| crystal | space group | experiment | method | remark | atomic volume [Å³/atom] |
|---|---|---|---|---|---|
| CClN | I4mm | CClN (Pmmn): volume = 21.63 Å³/atom (diffraction) | r2SCAN+D3(BJ) | doubtful | 23.4 |